Calculated properties

## Cs<sub>2</sub>CuSiTe<sub>4</sub>Tl (space group P2<sub>1</sub>2<sub>1</sub>2<sub>1</sub>)
HSE06 results
magnetic moment per atom: 0.00 Bohr magnetons per atom

## LiBe5NOF12 (space group P1), (110) slab
r2SCAN+rVV10 results
remark: may be polar
surface energy γ: 0.50 J/m2

## Ge<sub>6</sub>Sn<sub>17</sub> (space group I-43m), temperature: 300, bands: hse06, carriers: holes, doping: 19
strained cells' levels (r2SCAN, without spin-orbit coupling) results
deformation potential E<sub>def</sub> of the valence band: 1.7 eV

## O<sub>9</sub>Pb<sub>2</sub>V<sub>3</sub> (space group P-3m1)
r²SCAN results
crystal density: 7.23 g cm⁻³
energy above the lowest-energy combination of other phases: 179 meV/atom
cohesive energy: 5.34 eV per atom
N(E<sub>F</sub>): 0.21 per eV per atom

## Cu<sub>2</sub>S<sub>4</sub>SiSn (space group P3<sub>1</sub>21), gap: HSE06, wavelength: 589, thickness: 500
r2SCAN with independent particles and HSE06's gap, at 589 nm results
refractive index n at 589 nm (below the direct band gap): 2.95
birefringence at 589 nm (if below the direct band gap): 0.095

## Ga<sub>2</sub>LiNi (space group Fm-3m)
r²SCAN results
r2SCAN resistivity of a square wire of width 8 nm at room temperature: 17.1 μΩ-cm

## AsC<sub>2</sub>Hf<sub>2</sub>PTa<sub>2</sub> (space group Pm)
r²SCAN results
K<sub>0</sub>: 216 GPa

## LaGeSbO6 (space group P312)
r²SCAN results
V/N: 13.3 Å³/atom

## LiNbO2 (space group P63/mmc)
r²SCAN results
shear modulus: 111 GPa
Young's modulus: 272 GPa

## C8H10BN (space group P21)
r2SCAN+D4 results
E<sub>form</sub>: 0.00 eV per atom

## Be<sub>7</sub>Si<sub>2</sub>V<sub>3</sub> (space group R3m)
phonons alone in r2SCAN, at 300 K results
electron mean free path λ at room temperature (r2SCAN): 5.9 nm

## BiVO3 (space group P21/c), double counting: following, bands: r2scan, kelvin: 600, wavelength: 633
r2SCAN+DMFT at 600 K with no U on the anions, paramagnetic, from the conductivity under 0.5 eV results
remark: as a metal, which may be false
DMFT plasma energy from the partial conductivity sum rule with a cutoff of 0.5 eV: 0.49 eV

## CoTe2 (space group P-3m1)
r2SCAN+rVV10 results
V/N: 22.5 Å³/atom
lab value: CoTe2 (Pnnm): volume = 21.60 Å³/atom (diffraction)

## AsInSi (space group Imm2)
Boltzmann equation in r2SCAN+rVV10 results
Wigner coherence term as a fraction of the total lattice thermal conductivity at room temperature (r2SCAN, Boltzmann transport): 0.23 %
lattice thermal conductivity anisotropy ratio κ<sub>max</sub>/κ<sub>min</sub> at room temperature (BTE, r2SCAN): 1.55
smallest principal value of the lattice thermal conductivity tensor at room temperature from the Boltzmann transport equation with r²SCAN: 14.40 W/mK
mode-averaged phonon linewidth normalized by frequency at room temperature in r2SCAN with van der Waals corrections: 0.6 %
direction-averaged lattice contribution to the thermal conductivity at room temperature from Boltzmann transport theory at the r2SCAN level: 17.94 W/mK

## CdMgSe<sub>4</sub>Zn<sub>2</sub> (space group I-42m), temperature: 300
Boltzmann equation in the hybrid HSE06 results
average lattice thermal conductivity at room temperature from the Boltzmann transport equation (HSE06): 7.94 W/mK
lattice thermal conductivity along the least conductive direction at room temperature (BTE, HSE06): 7.70 W/mK
highest-to-lowest directional ratio of lattice thermal conductivity κ<sub>l</sub> at room temperature obtained by solving the BTE with HSE06: 1.05
average phonon linewidth-to-frequency ratio at room temperature from the Boltzmann transport equation with HSE06: 0.96 %

## Al<sub>8</sub>Nb<sub>5</sub>O<sub>48</sub>Sr<sub>16</sub>Ta<sub>3</sub> (space group R-3m)
HSE06 results
theoretical band-gap energy: 4.74 eV